DFT results

When MgSn2 (R-3m) is calculated with MS1, the atomic volume is 27.3 Å^3/atom. When BeCd3S4 (P-43m) is calculated with DFT-PBEsol, the frequency of the highest optical mode at Γ in the computed cell is 475.1 1/cm and the E_mix (ref. CdS and BeS, both F-43m) is 44.21 meV per atom. When the Mg-Ti-Ir-Tl compound MgTiIrTl (F-43m) is calculated with DFT (LDA), the formation energy per atom is -0.21 eV atom⁻¹. We ran DFT-PBEsol on the copper iridium sulfide CuIrS2 (R-3m) and found that its atomic volume is 18.1 Å^3/atom. We ran DFT-HSE06 on the magnesium bismuth nitride Mg6Bi2N (Fm-3m) and found that its formation energy per atom is -0.34 eV atom⁻¹. When Sb2Sn2Te5 (Cm) is calculated with DFT-HSE06, the calculated band gap E_g is 0.00 eV. When the barium rhodium tin germanide BaRhSnGe2 (I4mm) (constrained to the BaNiSnGe2 lattice) is calculated with DFT-HSE06, the calculated band gap E_g is 0.00 eV. We ran EV93 on AgCuZnGeTe4 (I-4) and found that its density of states N(E) averaged over approximately E_F ± 0.2 eV is 0.061 states/eV per atom. When C2InNb4O (P-6m2) is calculated with DFT-r2SCAN, the calculated band gap E_g is 0.00 eV. We ran DFT (LDA) on the cobalt platinum nitride Co3PtN (Pm-3m) and found that its density of states N(E) averaged over approximately E_F ± 0.2 eV is 1.056 states/eV per atom, its spin polarization around the Fermi energy is -68.83 % and its highest spin moment of any atom is 1.473 μ_B. Experimentally, AlNi (Pm-3m) has a volume of 11.96 Å³/atom (diffraction). When the Al-Ni compound AlNi (R-3m) is calculated with DFT (LDA), the atomic volume is 11.8 Å^3/atom. When Ge3S4Se2 (P3m1) is calculated with HSE06+D3(BJ), the elastic constant C33 is 43.24 GPa, the elastic constant C44 is 13.58 GPa and the Poisson's ratio (Voigt–Reuss–Hill average) is 0.234. We ran r2SCAN+SOC on the La-Y-Pd compound LaYPd2 (Amm2) and found that its atomic volume is 23.9 Å^3/atom. When the magnesium cadmium zinc sulfide MgCdZnS3 (P1) is calculated with DFT-PBEsol, the atomic volume is 22.0 Å^3/atom. We ran DFT (LDA) on Sr2SnO2SeS (Cm) (-1% biaxial strain in the (100) plane) and found that its calculated E_g^dir is 1.966 eV. We ran DFT (LDA) on ordered Mg0.5Zn0.5Te (P-4m2) ((100) plane strained biaxially by +1.5%) and found that its strain energy per atom is 3.222 meV per atom and its avg. in-plane stress (+ = tension) is 1.246 GPa. We ran DFT-r2SCAN on the titanium gallium nitride Ti6GaN (R-3) and found that its basal-plane ρ_e-ph at room temperature is 110.5 μΩ·cm, its ρ_ph(300 K) along c is 59.41 μΩ·cm, its λ is 0.471 and its electron mean free path at room temperature is 2.167 nm. When Ag4Au2NaRbS4 (C2/m) is calculated with DFT-PBEsol, the transverse acoustic velocity v_T in polycrystalline form is 1.113 km/s and the Debye characteristic temperature from elastic data is 125.7 K. When the Ta-Nb compound Ta2Nb5 (R-3m) is calculated with RPA@r2SCAN, the formation energy per atom is 0.00 eV atom⁻¹. We ran DFT (LDA) on Ga2STe3Tl2 (P3m1) (remark: without LO-TO splitting) and found that its highest phonon wavenumber at q = 0 (without LO–TO splitting) is 280 1/cm. When χ-Co3W (-3% biaxial strain in (0001), no Poisson relaxation) is calculated with DFT-HSE06 (remark: doubtful), the lowest ω_opt(Γ) (< 0 if imaginary) is 121.3 1/cm. We ran DFT-HSE06 on SnGeSi8C2 (Cm) and found that its calculated band gap E_g is 0.00 eV. We ran DFT-PBEsol on YRh2PtB (P4/mmm) (remark: doubtful) and found that its basal-plane ρ_e-ph at room temperature is 11.31 μΩ·cm, its ρ_ph(300 K) along c is 26.45 μΩ·cm, its λ is 0.045 and its electron mean free path at room temperature is 118.3 nm. When the barium nickel oxide Ba3NiO4 (R-3c) (ε_[11-20] = +1.2%, uniaxial) is calculated with DFT-HSE06, the atomic volume is 18.5 Å^3/atom.